First-principles data

GGA-PBEsol predicts that K2WCuF6 in Fm-3m has a density of 4.867 g/cm³, a mean distance to the nearest neighbour of 2.255 Å, a lattice constant a of 8.434 Å and a mean distance from the Cu site to its 6 nearest neighbours of 2.154 Å.
GGA-PBEsol predicts that orthorhombic barium niobium oxide (Ba₂Nb₂O₇) in Cmc2₁ has a density of 5.949 g/cm³, a mean distance to the nearest neighbour of 2.042 Å, a lattice constant a of 4.025 Å, a lattice constant b of 27.06 Å, a lattice constant c of 5.868 Å and a mean distance from the Ba site to its first shell of neighbours of 2.792 Å.
GGA-PBEsol gives Sb in Pm-3m (remark: doubtful) a density of 7.033 g/cm³, a mean distance to the nearest neighbour of 3.063 Å and a mean distance from the Sb site to its 6 nearest neighbours of 3.063 Å. Experiment gives Sb (A7, R-3m) a density of 6.62 g/cm³.
GGA-PBE predicts that CsCl-type AgLi in Pm3̄m has a density of 5.921 g/cm³, a mean distance to the nearest neighbour of 2.755 Å, a lattice constant a of 3.181 Å and a mean distance from the Li site to its 8 nearest neighbours of 2.755 Å. In the lab, it shows a density of 5.99 g/cm³ (CsCl type) and a = 3.17 Å (β, cP2).
GGA-PBE gives BaMgC2O6 in R-3m (started as R32) a density of 3.723 g/cm³, a mean distance to the nearest neighbour of 1.542 Å, a lattice constant a of 5.079 Å, a lattice constant c of 16.87 Å and a shortest distance from Mg to another atom of 2.078 Å. As measured, it has a = 5.022, c = 16.77 Å (diffraction). As measured, BaMgC2O6 (norsethite, R32) has a density of 3.838 g/cm³ (powder, X-ray density).
GGA-PBEsol gives PdMg2Zn in P4/mmm a density of 5.685 g/cm³, a mean distance to the nearest neighbour of 2.758 Å, a lattice constant a of 4.389 Å, a lattice constant c of 3.343 Å and a mean distance from the Mg site to its 12 nearest neighbours of 2.873 Å.
GGA-PBEsol predicts that orthorhombic hafnium tantalum titanium oxide (HfTa₂TiO₈) in Cmm2 has a density of 8.504 g/cm³, a mean distance to the nearest neighbour of 2.005 Å, a lattice constant a of 6.742 Å, a lattice constant b of 6.750 Å, a lattice constant c of 6.146 Å and a mean distance from the Ta site to its 6 nearest neighbours of 2.010 Å.
GGA-PBE predicts that In4As3P in P-43m (+0.8% biaxial strain in the (001) plane) has a density of 5.114 g/cm³, a mean distance to the nearest neighbour of 2.639 Å, a shortest distance from As to its first shell of neighbours of 2.677 Å, a longest distance from As to its first shell of neighbours of 2.678 Å and a strain normal to the (001) plane of -0.926 %.
GGA-PBEsol predicts that tetragonal ScPb₂SbO₆ in P4/mmm (P4/mmm ordering, 33% unlike pairs) has a density of 8.459 g/cm³ and a mean distance to the nearest neighbour of 2.137 Å.
GGA-PBEsol gives GaB2Al3N6 in P31m a density of 3.973 g/cm³, a mean distance to the nearest neighbour of 1.705 Å, a lattice constant a of 5.094 Å, a lattice constant c of 4.766 Å and a mean distance from the N site to its first shell of neighbours of 1.713 Å.
GGA-PBE predicts that tetragonal ordered Sn₀.₅Ge₂.₅Pb₂ in I4̄m2 has a density of 6.643 g/cm³, a mean distance to the nearest neighbour of 2.764 Å, a lattice constant a of 4.524 Å, a lattice constant c of 32.02 Å and a mean distance from the Pb site to its 4 nearest neighbours of 2.783 Å.
GGA-PBEsol gives rhombohedral potassium sodium gold antimonide (KNa₄AuSb₂) in R3̄m a density of 4.129 g/cm³, a mean distance to the nearest neighbour of 3.016 Å, a lattice constant a of 5.324 Å, a lattice constant c of 28.09 Å and a mean distance from the Au site to its 2 nearest neighbours of 2.622 Å.
r2SCAN meta-GGA predicts that trigonal rubidium zinc cobalt chloride (Rb₂ZnCoCl₆) in P3̄m1 has a density of 3.316 g/cm³, a mean distance to the nearest neighbour of 2.652 Å, a lattice constant a of 7.023 Å, a lattice constant c of 5.954 Å and a mean distance from the Co site to its 6 nearest neighbours of 2.435 Å.
GGA-PBE gives hexagonal zinc telluride (ZnTe) in P6₃mc a density of 5.422 g/cm³, a mean distance to the nearest neighbour of 2.676 Å, a lattice constant a of 4.369 Å, a lattice constant c of 28.60 Å and a mean distance from the Te site to its 4 nearest neighbours of 2.677 Å. As measured, ZnTe (F-43m) has a density of 5.64 g/cm³ (300 K).
GGA-PBEsol predicts that Rb2LiTe3 in Cmcm has a density of 3.779 g/cm³, a mean distance to the nearest neighbour of 3.116 Å, a lattice constant a of 15.57 Å, a lattice constant b of 10.30 Å, a lattice constant c of 6.146 Å and a mean distance from the Rb site to its 6 nearest neighbours of 3.648 Å.
PBE+D3(BJ) gives trigonal TiReS₃Se in P3m1 a density of 6.272 g/cm³, a mean distance to the nearest neighbour of 2.425 Å, a lattice constant a of 3.281 Å, a lattice constant c of 11.62 Å and a mean distance from the Re site to its 6 nearest neighbours of 2.457 Å.